Calculated properties

CeRhCd2In3 intermetallic (space group P-4m2, tetragonal) | PET-OMat-S (machine-learned potential) | bulk modulus B0 65 GPa
scandium vanadium bromide ScVBr6 (space group P-31m, trigonal) | PBE+D3(BJ) | V/N 29.2 A^3/atom
cobalt nickel silicide Co2NiSi6 (space group I4/mmm, tetragonal), (100) in-plane biaxial strain of +2% | PET-OMat-S (machine-learned potential) | V/N 13.2 A^3/atom
Sn2CGe (space group P-4m2), at 2 GPa | PET-OMat-S (machine-learned potential) (remark: without LO-TO splitting) | highest optical phonon frequency at Γ 463 cm⁻¹
Bi2RuFeO6 (space group C2/m) | HSE03 | largest atomic spin magnetic moment 4.190 μB
W2Mo intermetallic (space group Fmmm, orthorhombic) | DFT (PBEsol) | wavenumber of the lowest-lying optical phonon at the Brillouin zone centre (negative if imaginary) 121.5 cm⁻¹
quartz-type AlAsO4, -0.8% axial strain in the [0001] direction | HSE06@PBE | computed energy band gap 5.69 eV
cadmium zinc telluride CdZnTe2 (space group P3m1, trigonal) | DFT (PBEsol) | electron band mass 0.07 m_e
MoVC2 (space group R-3m) | DFT-LDA | formation energy -0.24 eV per atom
CdZn4S5 (space group I-4m2) | B3LYP | computed energy band gap 3.12 eV; vs experiment: CdZn4S5 (alloy, F-43m): band gap 3.25 eV (film, 190 nm, optical absorption)
Co2Cu3 intermetallic (space group R-3m, rhombohedral) | SevenNet-l3i5 (machine-learned potential) | elastic modulus C44 40.74 GPa | Poisson's ratio (Hill) 0.380 | longitudinal sound velocity vl (polycrystalline) 5.279 km s⁻¹ | vt (polycrystal) 2.321 km s⁻¹ | Debye temperature (elastic) 345.5 K
cadmium magnesium sulfide CdMgS2 (space group R3m, rhombohedral) | PET-OMAD-S (machine-learned potential) (remark: without LO-TO splitting) | highest optical phonon frequency at Γ 331 cm⁻¹
Bi2Mn2Ga2O9 (space group Pbam) | PBE+U | a 8.089 Å | lattice parameter b 8.846 Å | length of lattice vector c 5.928 Å
zirconium aluminum carbide Zr4Al3C6 (space group P63/mmc, hexagonal), at p = 2.5 GPa | r2SCAN meta-GGA | D(E) averaged from about 0.4 eV below to about 0.4 eV above EF 0.085 states/eV per atom
Ge3Si7 (space group I-4m2, tetragonal) | GFN1-xTB (tight binding) | wavenumber of the lowest-lying optical phonon at the Brillouin zone centre (negative if imaginary) 66.05 cm⁻¹
In3AlNSb3 (space group Pmm2) | DFT (PBE) | density 5.418 g cm⁻³ | mean NN distance 2.585 Å | a 4.302 Å | lattice parameter b 4.356 Å | length of lattice vector c 12.28 Å | mean N-site bond distance (CN = 4) 2.366 Å